DFT results

Q: What does RPBE give for hexagonal Ta5Al3C (P6_3/mcm, hexagonal) (compare: mixture)?
A: The V0 (RPBE) is 15.88 A^3/atom and the E_form (GGA-RPBE) is -0.340 eV/atom.

Q: What does RPBE give for Rh2SnAs (P21/c) (compare: mixture)?
A: The V0 (RPBE) is 17.61 A^3/atom and the E_form (GGA-RPBE) is -0.488 eV/atom.

As measured, TiAl3 (I4/mmm) has a formation enthalpy of -0.369 eV/atom.
Q: What does RPBE give for L12 TiAl3 (Pm-3m, cubic) (compare: structure)?
A: The V0 (RPBE) is 16.11 A^3/atom and the E_form (GGA-RPBE) is -0.360 eV/atom.

Q: What does RPBE give for monoclinic Cu2ScO4 (C2/c, monoclinic) (compare: mixture)?
A: The V0 (RPBE) is 10.53 A^3/atom, the E_form (GGA-RPBE) is -1.402 eV/atom and the RPBE max. site moment is 0.42 μB.

Task: estimate the RPBE result for orthorhombic NaLi6Au5 (Immm, orthorhombic) (compare: mixture).
Answer: V0 (RPBE) 17.11 A^3/atom and E_form (GGA-RPBE) -0.480 eV/atom

Experimentally, LiCu2Si (Fm-3m) has a volume of 12.04 Å³/atom (diffraction).
Task: estimate the RPBE result for LiCu2Si (Fm-3m) (compare: mixture).
Answer: V0 (RPBE) 12.35 A^3/atom and E_form (GGA-RPBE) -0.205 eV/atom

Q: What does RPBE give for cubic MgTaRu2 (Fm-3m, cubic) (compare: structure)?
A: The V0 (RPBE) is 15.63 A^3/atom and the E_form (GGA-RPBE) is -0.325 eV/atom.

Q: What does RPBE give for Sn5Se4 (P21/c) (compare: mixture)?
A: The V0 (RPBE) is 33.23 A^3/atom and the E_form (GGA-RPBE) is -0.266 eV/atom.

Task: estimate the RPBE result for Hf3Si (P42/n) (compare: mixture).
Answer: V0 (RPBE) 20.43 A^3/atom and E_form (GGA-RPBE) -0.506 eV/atom

Q: What does RPBE give for rhombohedral Ni3Si4 (R-3m, rhombohedral) (compare: mixture)?
A: The V0 (RPBE) is 13.37 A^3/atom and the E_form (GGA-RPBE) is -0.351 eV/atom.

As measured, GeTe (R3m) has a formation enthalpy of -0.169 eV/atom (298 K). As measured, GeTe (Fm-3m) has a volume of 27.27 Å³/atom (diffraction).
Q: What does RPBE give for rhombohedral GeTe (compare: structure)?
A: The V0 (RPBE) is 29.73 A^3/atom and the E_form (GGA-RPBE) is -0.069 eV/atom.

Task: estimate the RPBE result for tetragonal Hf4NbN5 (I4/m, tetragonal) (compare: mixture).
Answer: V0 (RPBE) 11.79 A^3/atom and E_form (GGA-RPBE) -1.349 eV/atom